1. CdHgSeTe in P3m1, no. 156, [0001]–[11-20] shear strain: +6.75%: LAK calculated band-gap energy 0.00 eV
2. ZrSSe in P3m1: DFT-LDA calculated band-gap energy 0.25 eV [observed: ZrSSe (alloy, P-3m1): band gap = 1.32 eV (optical absorption)]
3. KScTi2O6 in Pmm2: DFT (PBE) calculated band-gap energy 2.95 eV
4. In2GaP3 in I-4m2, no. 119: hybrid DFT (HSE06) calculated band-gap energy 1.70 eV